Computed values

We ran r2SCAN+D3(BJ) on LaInSeS [Pm] and found that its ΔE$_f$ is -1.66 eV per atom.

When SrAg$_2$PtGe [I4mm] is calculated with PET-OMat-S (machine-learned potential), the ΔE$_f$ is -0.40 eV per atom.

When LaOH [R$\bar{3}$m] is calculated with r2SCAN+D3(BJ), the ΔE$_f$ is -2.44 eV per atom.

We ran MACE-MPA-0 (machine-learned potential) on Ba3HfTi2O9 [P-3m1] and found that its ΔE$_f$ is -3.32 eV per atom.

We ran r2SCAN+D3(BJ)-ATM on BaIn$_2$Se$_2$Te$_2$ [Cccm] and found that its ΔE$_f$ is -1.09 eV per atom.

When YTaN$_2$O [Pmc2$_1$] is calculated with r2SCAN meta-GGA, the ΔE$_f$ is -2.20 eV per atom.

When InGeBi [Cm] is calculated with RPA@r2SCAN (remark: doubtful: it includes the strain energy of another functional's geometry), the ΔE$_f$ is 0.26 eV per atom.

We ran BEEF-vdW on Cu$_2$HgSiSeTe$_3$ [Cm] and found that its ΔE$_f$ is -0.11 eV per atom.

We ran r2SCAN meta-GGA on In$_4$GaAsP$_4$ [Imm2] and found that its ΔE$_f$ is -0.38 eV per atom.

We ran LAK on Sc$_4$ZrC$_4$ [I4/m] (remark: doubtful: it includes the strain energy of another functional's geometry) and found that its ΔE$_f$ is -0.49 eV per atom.

When KAgF$_2$ [R$\bar{3}$m] is calculated with PET-MAD-S 1.6+D3(BJ) (machine-learned potential), the ΔE$_f$ is -2.02 eV per atom.

We ran vdW-DF2 on ZrNbS3Te [P3m1] and found that its ΔE$_f$ is -1.17 eV per atom.

We ran AM05 on SiSe$_2$ [P4$_1$2$_1$2] (remark: doubtful: it includes the strain energy of another functional's geometry) and found that its ΔE$_f$ is -0.12 eV per atom. As measured, SiSe2 (Ibam) has a formation enthalpy of -180 kJ/mol (298 K, thermochemical tables).

When TlCdBiCl$_6$ [P312] is calculated with HSE06 hybrid DFT, the ΔE$_f$ is -1.14 eV per atom.

We ran HSE06 hybrid DFT on Au$_4$ZnGe$_2$ [P4/mmm] (remark: doubtful: it includes the strain energy of another functional's geometry) and found that its ΔE$_f$ is 0.05 eV per atom.

When HfPt$_4$Se$_9$Te [P3m1] is calculated with DFT-LDA (remark: doubtful: it includes the strain energy of another functional's geometry), the ΔE$_f$ is -0.53 eV per atom.